PBEsol run on Ba₂HfRuO₆ (barium hafnium ruthenium oxide) [Fm3̄m, no. 225] finished: volume = 13 Å³/atom
r²SCAN run on 4H-SiC, +2% uniaxial strain along [0001] finished: volume = 11 Å³/atom; vs observed: unstrained SiC (R3m): volume = 10.33 Å³/atom (diffraction)
MACE-MPA-0 (machine-learned potential) run on CaZrC₄ (calcium zirconium carbide) [P1̄, no. 2], +1.2% biaxial strain in the (001) plane finished: energy relative to the unstrained cell = 1.598 meV/atom, mean in-plane stress, positive in tension = 1.576 GPa
WC run on Sr₂ScNbO₆ (strontium scandium niobium oxide) [Amm2, no. 38], +3% biaxial strain in the (010) plane, other dimensions held finished: mean electron effective mass = 2.23 m_e